First-principles data

[strained cells' levels (r²SCAN, without spin-orbit coupling)] scheelite-type PbWO4, temperature: 900, bands: hse06, carriers: electrons, doping: 19: CBM deformation potential E_def = 0.6 eV
[r2SCAN] ordered TiGe0.5Si1.5 (C2, no. 5): atomic volume = 14.4 A^3/atom
[r2SCAN] Ta6C3N (R-3): calculated E_gap = 0.00 eV
[HSE06] K2ZnGeSe4 (I-42m), window: 150 450: Raman shift of the strongest line from 150 to 450 cm⁻¹ calculated with HSE06 = 207 1/cm, HSE06-calculated scattering efficiency S of the strongest Raman band in the 150–450 cm⁻¹ region = 1693.3 10⁻⁹ per cm and steradian, total Raman scattering efficiency in the 150–450 cm⁻¹ range (HSE06, LO modes excluded) = 2660.9 10⁻⁹ per cm and steradian, HSE06 peak area of the strongest Raman mode in the 150–450 cm⁻¹ region, normalized to the area of the entire spectrum = 49 %, maximum phonon frequency ω_max at Γ (HSE06, no NAC) = 292 1/cm
[r2SCAN] LiSi7B6 (Cmce, no. 64): net spin moment = 0.00 Bohr magnetons per atom
[r2SCAN] Zr6AuIn (F4132, no. 210): volumetric mass density = 8.26 g/cc, E_compound − E_competing phases = -8 meV per atom, cohesive energy = 5.34 eV atom⁻¹, DOS at the Fermi level = 0.79 per eV per atom
[r2SCAN] Sn7As6Te (R-3, no. 148): net spin moment = 0.00 Bohr magnetons per atom
[Meep, on r²SCAN with the gap of HSE06] Ba4MgGe2N6 (Fddd, no. 70): extinction ratio of the wire-grid polariser at a wavelength of 193 nm = 41.3 dB, transmission of the wire grid at 193 nm = 27 %
[HSE06] Mg6SeS5 (P-4m2, no. 115): calculated min. direct gap = 3.70 eV, volumetric mass density = 1.86 g/cc, E_compound − E_competing phases = 97 meV per atom
[r2SCAN] V5Si2N8 (P-6m2, no. 187) (remark: the magnetic order is undecided): net spin moment = 0.04 Bohr magnetons per atom
[HSE06] CaSnN2 (Fd-3m, no. 227): calculated E_gap = 2.74 eV; vs lab value: CaSnN2 (R-3m): band gap = 2.3 eV (UV-vis diffuse reflectance)
[r2SCAN] HfTaP2 (P63/mmc, no. 194): atomic volume = 16.9 A^3/atom
[PBEsol] Na2TlW2Mo2O12 (P42/nnm, no. 134): atomic volume = 12.2 A^3/atom
[r²SCAN+rVV10] Cu2Ge3As2Te2 (Pc): atomic volume = 23.7 A^3/atom
[r2SCAN] Cu2HgTiTe4 (P-42m, no. 111): volumetric mass density = 6.29 g/cc, cohesive energy = 3.18 eV atom⁻¹
[HSE06] AlAsO4 (P-1, no. 2): calculated min. direct gap = 4.48 eV